First-principles data

Compound & Symmetry & Case & experiment & Theory & Remark & Result \\
\hline
L12 MnPt3 & - & +2% biaxial strain parallel to (111), zero out-of-plane strain & unstrained MnPt3 (Pm-3m): ordered moment = 3.6 μB (for Mn) & HSE & - & electronic DOS in a window of about ±0.2 eV centered on the Fermi energy 0.472 states/eV per atom; near-E_F spin polarization 14.61 %; largest local magnetic moment (spin contribution) 4.298 Bohr magnetons \\
Li2CaCl2Br2 & Cmmm, #65 & - & - & HSE & - & electron effective mass m* 0.42 m0 \\
RbSr2Ca3 & P4/mmm, #123 & - & - & PBEsol+D3(BJ) & - & electronic DOS in a window of about ±0.2 eV centered on the Fermi energy 1.055 states/eV per atom \\
MgCd3STe3 & P3m1, #156 & - & - & GLLB-SC & - & calculated band-gap energy 1.8 eV \\
Pb4ZnTeSe4 & I4/m, #87 & - & - & r²SCAN & - & electron effective mass m* 0.22 m0 \\
Pd4SiGe & Imma & - & - & BEEF-vdW & - & volume per atom 16 A^3/atom \\
kesterite Cu2ZnSnSe4 & I-4, #82 & - & a = 5.69 Å (polycrystal, X-ray diffraction), density = 5.657 g/cm³ (tetragonal, single crystal, grown by chemical transport, X-ray density) & r²SCAN & - & unit-cell edge length a 5.699 angstrom; lattice constant c 11.38 angstrom; ρ_calc 5.634 g cm⁻³; mean nearest-neighbour (NN) spacing 2.440 angstrom; shortest Sn–X distance (X in the first shell) 2.584 angstrom; longest Sn–neighbour distance in the first coordination sphere 2.584 angstrom \\
B2 CoGa & Pm-3m, #221 & -1% uniaxial deformation along [001] & - & GGA-PBEsol & doubtful: the average over energy may be far from the value at the Fermi level itself, and can even change the other way & electronic DOS in a window of about ±0.2 eV centered on the Fermi energy 0.692 states/eV per atom; mean Fermi speed 2.677 10⁵ m/s \\